Formula, Symmetry, Case, Method, Remark, Result, observed
TaAuLi₂Se₂S₂, "Fmm2, No. 42", -, GW (G0W0@HSE06), -, calculated min. direct gap 2.334 eV, -
Co₉FeTi₂, "P4/mmm, No. 123", -, PBEsol, -, S-wave velocity of the polycrystalline material 3.429 km s⁻¹; elastic-constant Debye temperature T_D 505.7 K, -
PtLi₂Sr, "Cmcm, No. 63", -, PBEsol, -, DOS within ~0.2 eV of E_F 0.303 states/eV per atom; Hill shear modulus 16.59 GPa; Young's modulus E in the Hill approximation 42.78 GPa; Poisson's ratio from the Hill-averaged bulk and shear moduli 0.289; longitudinal sound velocity v_l (polycrystalline) 3.162 km s⁻¹; S-wave velocity of the polycrystalline material 1.721 km s⁻¹, -
VRu₂O₆, "P4₂/mnm, No. 136", -, HISS, -, cell volume per atom 10 Å³/atom, -
V₂ZrHfSe₈, "P2/m, No. 10", under 4 GPa pressure, HSE06+D3(BJ), -, magnetization M 0.2 μB/atom, -
zircon-type VGdO₄, -, -, DD-RSH-CAM, -, highest spin magnetic moment among all atomic sites 6.920 Bohr magnetons, -
Sn₂CoRhBa, "P4/nmm, No. 129", -, r2SCAN, -, reflectivity at 589 nm 52.06 %; 589 nm refractive index 2.489; extinction coefficient κ (λ = 589 nm) 2.931; 193 nm refractive index 1.617; extinction coefficient κ (λ = 193 nm) 1.843, -
AlAu₄Mg₃, "I4/mmm, No. 139", -, PET-MAD-S 1.6 (machine-learned potential), -, cell volume per atom 17 Å³/atom, -
CaO2, C2/c, -, LDA, doubtful, electron effective mass m* 0.92 m0, -
CoNb, "R3̄m, No. 166", -, MACE-MPA-0 (machine-learned potential), doubtful: it relaxed to a cell whose proportions differ from the given one's by over 8%, energy relative to the Pmma phase 296.3 meV per atom, -
NpNa₅O₆, "C2/m, No. 12", (100) in-plane biaxial strain of +1.5%, PBEsol, without LO-TO splitting, ω_max(Γ) 671 cm^-1, -
C₁₄H₁₆Cu₂N₈S₄, "P1̄, No. 2", -, rVV10, -, calculated band gap 0.3 eV, -
CuAl2-type Cr₂B, -, -, PET-OMat-S (machine-learned potential), -, cell volume per atom 9 Å³/atom, volume = 9.67 Å³/atom (diffraction)
Ga₂PdIr₂MnTi₂, "P4̄m2, No. 115", -, PET-OMat-S (machine-learned potential), without LO-TO splitting, ω_max(Γ) 304 cm^-1, -
AlCl₃, "P2₁/c, No. 14", under 8 GPa pressure, HSE06+D3(BJ), -, calculated band gap 5.4 eV, -
PdBa₂Se, "R3̄m, No. 166", -, MACE-MPA-0 (machine-learned potential), -, c44 18.06 GPa; Poisson's ratio from the Hill-averaged bulk and shear moduli 0.281; longitudinal sound velocity v_l (polycrystalline) 3.214 km s⁻¹; S-wave velocity of the polycrystalline material 1.775 km s⁻¹; elastic-constant Debye temperature T_D 177.7 K, -
Al₃Ga₂InN₆, "P3m1, No. 156", -, r2SCAN, -, bulk modulus B_0 191 GPa, -
AlCu₂Ag₂, "Imm2, No. 44", -2% strain applied along the [100] axis, SG4, -, DOS within ~0.2 eV of E_F 0.273 states/eV per atom, -
GaFeMnW, "P4̄2m, No. 111", -, N12, -, cell volume per atom 12 Å³/atom, -
GeI3, R-3, -, LDA, -, calculated min. direct gap 1.645 eV, -
CoIr, "I4₁/amd, No. 141", -, PBEsol+DMFT, -, largest long-lived d-shell local moment in the paramagnetic state 0.405 Bohr magnetons; max. instantaneous d moment 1.535 Bohr magnetons; quasiparticle mass enhancement 1.526, -
Pt4Cu3Al, I4/mmm, +2% biaxial strain in the (001) plane, OFR2, -, DOS within ~0.2 eV of E_F 0.358 states/eV per atom, -
ZrCr₄Se₈, "P3̄m1, No. 164", (0001) in-plane biaxial strain of +1.5%, SevenNet-0 (machine-learned potential), -, cell volume per atom 22 Å³/atom, -
Cu₄PdSr, "P6̄m2, No. 187", (0001) in-plane biaxial strain of -1.5%, PBEsol, -, "elastic strain energy 5.002 meV per atom; average in-plane normal stress (+ tensile, − compressive) -2.731 GPa", -